Compound & Symmetry & System & Functional & Remark & Result & experiment \\
\hline
PbC$_2$O$_4$ & C2/c & biaxially strained by -0.8% in the (010) plane & r2SCAN+rVV10 & - & electron effective mass 2.45 m_e & - \\
CrNb$_2$Ti$_2$N$_5$ & R3m & - & PBEsol & - & computed band gap 0.00 eV & - \\
BePb4S5 & R-3m & - & r2SCAN & - & formation energy -0.52 eV/atom & - \\
Sc$_2$YAs$_3$ & I4/mmm & at the lattice parameters of YSc$_2$Sb$_3$ & r2SCAN & - & density of states within about 0.2 eV of the Fermi level 0.069 states/eV per atom & - \\
BiGaPt$_2$Zr$_2$ & I$\bar{4}$2d & biaxially strained by -1% in the (110) plane & r2SCAN & - & hole mass (harmonic mean over directions) 0.475 m_e; energy relative to the unstrained cell 3.178 meV/atom; mean in-plane stress, positive in tension -2.434 GPa & - \\
LaScO3 & P2/c & - & PBEsol & - & density 5.787 g/cm³; mean distance to the nearest neighbour 2.141 Å; lattice constant a 5.713 Å; lattice constant b 7.163 Å; lattice constant c 6.514 Å; β of the conventional cell 93.40 ° & LaScO3 (perovskite, Pnma): density 5.786 g/cm³ (from unit-cell volume) \\
Fe$_2$Mo$_3$ & P4/mmm & - & PBEsol & - & density of states within about 0.2 eV of the Fermi level 1.004 states/eV per atom; spin polarisation near the Fermi level 32.48 %; largest spin moment on one atom 1.934 μB & - \\
SnHfS$_2$Se$_2$ & P2/m & - & HSE06+D3(BJ) & doubtful: it includes the strain energy of another functional's geometry & formation energy -1.06 eV/atom & - \\
SnIn$_2$BaO$_6$ & R$\bar{3}$ & at the lattice parameters of SrIn$_2$SnO$_6$ & HLE17 & doubtful & hole mass (harmonic mean over directions) 3.426 m_e & - \\
Ni$_2$CuPtFe & Cm & ordered, space group R3m, 40% unlike pairs & r2SCAN & - & density of states within about 0.4 eV of the Fermi level 0.810 states/eV per atom; spin polarisation near the Fermi level -59.09 %; largest spin moment on one atom 3.006 μB & - \\
Lu2Se3 & R-3m & on the lattice of Lu2S3 & PBEsol & - & computed band gap 0.99 eV & - \\
Ti2Ir5Mn & Amm2 & - & PET-OMat-S (machine-learned potential) & - & shear modulus (Hill average) 111.9 GPa; Young's modulus (Hill average) 285.2 GPa; Poisson's ratio (Hill average) 0.274; longitudinal speed of sound in a polycrystal 4.745 km/s; transverse speed of sound in a polycrystal 2.648 km/s; elastic Debye temperature 360.3 K & - \\
Pt$_7$Zr & Fm$\bar{3}$m & uniaxial strain ε = +3% along [111] & MACE-MPA-0 (machine-learned potential) & - & energy relative to the unstrained cell 10.33 meV/atom; uniaxial stress, positive in tension 6.804 GPa & - \\
O & P4$_2$/mnm & - & sX-LDA & doubtful: the result may have an error that comes from the set-up or the analysis & median energy of the optical transitions 19.52 eV & - \\
Al$_8$NAs$_4$Sb$_3$ & R3m & - & PBEsol & - & volume 23.6 Å³/atom & - \\
InIrSr & Pnma & - & SevenNet-l3i5 (machine-learned potential) & - & bulk modulus 69 GPa & - \\
BaGeAs$_2$O$_8$ & C2/m & ε$_{biax}$ = +1.6% in the (001) plane, all other strains zero & PBEsol & - & median energy of the optical transitions 9.290 eV; energy relative to the unstrained cell 3.834 meV/atom; mean in-plane stress, positive in tension 3.069 GPa & - \\
Ga$_2$Mn$_2$Y$_2$B & C2/m & biaxially strained by +0.5% in the (100) plane & PBEsol & - & computed band gap 0.00 eV & - \\
brannerite-type ZnV2O6 & C2/m & +1% uniaxial strain along [001] & HSE12 & - & computed smallest direct gap 4.176 eV & unstrained ZnV2O6 (C2/m): smallest direct gap 2.6 eV (powder, diffuse reflectance) \\
Ni3CuInBi & P-6m2 & - & HSE06 & - & formation energy 0.10 eV/atom & - \\
Al$_5$NbTa$_2$ & I4/mmm & - & PET-OMAD-S (machine-learned potential) & - & elastic constant C44 91.50 GPa; Poisson's ratio (Hill average) 0.258 & - \\
Pb$_4$As$_2$O & I4mm & at the lattice parameters of Ba$_4$As$_2$O & HSE06 & - & computed band gap 0.52 eV & - \\
Mg5NiIn & P4/mmm & - & PET-OMat-S (machine-learned potential) & - & volume 20.8 Å³/atom & - \\
Po$_3$As$_2$ & R$\bar{3}$m & - & r2SCAN+D3(BJ) & - & volume 29.7 Å³/atom & - \\
Mo$_2$Y$_5$O$_{12}$ & C2/m & - & BEEF-vdW & - & magnetic moment 0.05 μB/atom & - \\
HgN$_2$ & C2/m & - & PBEsol & - & electron effective mass 0.15 m_e & - \\
Y3Cu4Ge4 & Immm & - & r2SCAN & - & density of states within about 0.4 eV of the Fermi level 0.217 states/eV per atom & - \\
C$_{12}$Cl$_8$N$_4$S$_2$ & C2/m & under 1 GPa pressure & HSE06+D3 & - & longest distance from N to its first shell of neighbours 1.449 Å; change in volume -8.373 % & - \\
Tl$_2$AsBi & I$\bar{4}$2d & biaxially strained by +2.4% in the (110) plane & HSE06 & - & density of states within about 0.2 eV of the Fermi level 0.093 states/eV per atom & - \\
ordered Cd$_{0.2}$Zn$_{0.8}$S$_{0.4}$Se$_{0.6}$ & R3m & - & optPBE-vdW & - & hole mass (harmonic mean over directions) 0.261 m_e & - \\
Sc$_2$Y$_2$O & P4/mmm & under 4 GPa pressure & PBEsol & - & volume 19.8 Å³/atom & - \\
MgZnSeTe & Pmm2 & - & PBEsol & - & bulk modulus 49 GPa & - \\